First-principles data

B1 strontium sulphide, pressurized to 2 GPa by GGA-PBE => theoretical VBM–CBM gap 2.5 eV; vs measured: SrS (Fm-3m) at ambient pressure: band gap = 4.1 eV
LiSnP [P4/nmm] by GGA-PBEsol => theoretical VBM–CBM gap 0.0 eV
AlB2-type yttrium diboride, pressurized to 12 GPa by GGA-PBEsol => theoretical VBM–CBM gap 0.0 eV; vs measured: YB2 (P6/mmm) at ambient pressure: band gap = 0 eV (metallic, no gap)
LiMg2P2 [I4/mmm] by GGA-PBEsol => theoretical VBM–CBM gap 0.0 eV
hexagonal rhenium diboride, pressurized to 8 GPa by GGA-PBEsol => theoretical VBM–CBM gap 0.0 eV
rock-salt lead(II) telluride by HSE => theoretical VBM–CBM gap 1.1 eV; vs measured: band gap = 0.32 eV (298 K)
LiCu2Zn [Fm-3m] by DFT-LDA => theoretical VBM–CBM gap 0.0 eV
zinc-blende beryllium selenide, pressurized to 12 GPa by DFT-LDA => theoretical VBM–CBM gap 2.1 eV; vs measured: BeSe (F-43m) at ambient pressure: band gap = 4.0 eV
cubic zinc(II) selenide, (111) plane strained biaxially by -2% by HSEsol => theoretical VBM–CBM gap 2.4 eV; vs measured: unstrained ZnSe (zincblende, F-43m): band gap = 2.67 eV
2H delafossite CuYO2 by r²SCANh => theoretical VBM–CBM gap 3.8 eV; vs measured: CuYO2 (phase not stated): optical gap = 3.5 eV
cuprite dicopper oxide, ε_biax = -1.5% in the (001) plane, all other strains zero by PBE0 => theoretical VBM–CBM gap 2.8 eV; vs measured: unstrained Cu2O (Pn-3m): band gap = 2.0 eV (bulk)
RhCuAl2 [P4/mmm] by GGA-PBE => theoretical VBM–CBM gap 0.0 eV
B2 ScAg, pressurized to 2.5 GPa by PW91 => theoretical VBM–CBM gap 0.0 eV
Al3P2As [P3m1] by GW (G₀W₀@LDA) => theoretical VBM–CBM gap 1.9 eV
cuprous bromide [P6_3mc], at the lattice parameters of CuCl by GGA-PBE => theoretical VBM–CBM gap 0.8 eV; vs measured: unstrained CuBr (cubic, F-43m): band gap = 2.94 eV (293 K)
Al3PAs2 [P3m1], ε_biax = +2% in the (10-10) plane, all other strains zero by HSE06+D3(BJ) => theoretical VBM–CBM gap 2.0 eV
indium(I) bromide [Cmcm] by GW (G₀W₀@PBE) => theoretical VBM–CBM gap 1.4 eV; vs measured: band gap = 2.13 eV (an indirect exciton gap, at 2 K, by wavelength-modulated absorption, on a single crystal)
bismuth oxyselenide [I4/mmm], (001) plane strained biaxially by +1.5% by PBE+D4 => theoretical VBM–CBM gap 0.3 eV
rock-salt strontia [Fm-3m] by GLLB-SC => theoretical VBM–CBM gap 6.9 eV; vs measured: band gap = 5.8 eV
LiCaF3 [Pm-3m] by HSE => theoretical VBM–CBM gap 9.3 eV
wurtzite cadmium(II) sulfide [P6_3mc], (0001) plane strained biaxially by +1% by GGA-PBE => theoretical VBM–CBM gap 1.1 eV; vs measured: unstrained CdS (P63mc): band gap = 2.5 eV
NaInO2 [P63/mmc] by GGA-PBEsol => theoretical VBM–CBM gap 0.9 eV; vs measured: NaInO2 (R-3m): band gap = 3.85 eV (powder, diffuse reflectance)
CsCl-type ScAu by SCAN => theoretical VBM–CBM gap 0.0 eV; vs measured: band gap = 0 eV (CsCl type, a metal, no gap)
RhCu [P3m1] by r²SCAN => theoretical VBM–CBM gap 0.0 eV